Simulation summary

hybrid DFT (HSE06) run on (100)-oriented orthorhombic YbH2 surface, thickness t = 11.3 Å (remark: 4f levels left out) finished: computed smallest direct gap = 4.459 eV
PBE0@PBE run on (10-10)-oriented Fe2P-type BaCl2 surface, thickness t = 20.7 Å finished: computed smallest direct gap = 6.722 eV
DFT (PBEsol) run on (0001)-oriented CoAlO3 surface in R-3, thickness t = 4.3 Å finished: computed smallest direct gap = 0.939 eV
DFT (PBE) run on NiPtO4 in P2/m, ultrathin sheet, thickness of 2 layers finished: computed smallest direct gap = 0.512 eV
DFT (PBE) run on (100)-oriented ordered ZnS0.6Te0.4 surface in C2, thickness t = 4.5 Å finished: computed smallest direct gap = 2.572 eV
HSE06@PBE run on In3Ga3Se4Te2 in Cm, ultrathin sheet, 1-layer finished: computed smallest direct gap = 2.181 eV
optB88-vdW run on ordered Hf0.5Ti0.5O2 in I4_1md finished: computed smallest direct gap = 2.539 eV
HSE06@PBE run on alpha-cristobalite GeO2 in P4_12_12 finished: computed smallest direct gap = 4.911 eV [expt.: GeO2 (rutile, P42/mnm): band gap = 4.68 eV]
PBE+D3(BJ) run on ordered In0.5Ga0.5Se in R3m finished: computed smallest direct gap = 0.362 eV
DFT (PBEsol) run on (11-20)-oriented CuPt-ordered In0.5Ga0.5Sb surface, thickness t = 8.9 Å finished: computed smallest direct gap = 0.902 eV [expt.: bulk In0.5Ga0.5Sb (alloy, F-43m): band gap = 0.43 eV]
DFT (r2SCAN) run on (010)-oriented ordered Cd0.5Zn0.5O surface in Cm, thickness t = 5.1 Å finished: computed smallest direct gap = 1.370 eV
PBEsol+SOC run on (110)-oriented MgTe surface in F-43m, thickness t = 9.2 Å finished: computed smallest direct gap = 2.307 eV [expt.: bulk MgTe (F-43m): band gap = 3.5 eV (quoted in the Experimental column of Table 1)]
HSEsol run on ordered GaP0.5Sb0.5, film, in (11-20) orientation,, roughly 8 Å in thickness, outermost Sb sites occupied by As finished: computed smallest direct gap = 1.938 eV
rev-vdW-DF2 run on Sn2GeSe6 in P-31m finished: computed smallest direct gap = 0.487 eV
DFT (LDA) run on (110)-oriented CdPdO2 surface in Pmna, thickness t = 5.3 Å finished: computed smallest direct gap = 0.704 eV
hybrid DFT (HSE06) run on (110)-oriented thortveitite-type In2Ge2O7 surface, thickness t = 5.3 Å finished: computed smallest direct gap = 3.326 eV [expt.: bulk In2Ge2O7 (C2/m): band gap = 4.43 eV]